Computed values

Pt₄Zr₃Sb₄ (space group #215)
functional: r²SCAN
calculated band gap: 1.28 eV

boron thiophosphate (BPS₄) (space group #82)
functional: HSE
calculated band gap: 3.40 eV
lab value: BPS4 (alloy, Ibam): band gap 3.3 eV (UV-vis-NIR spectroscopy)

HfCuCsSe₃ (space group #63)
functional: DD-r²SCANH with spin-orbit coupling
calculated band gap: 1.34 eV
lab value: band gap 1.2 eV (powder, diffuse reflectance)

CdS2O7 (space group P21/c)
functional: an optimally tuned hybrid with spin-orbit coupling
calculated band gap: 8.65 eV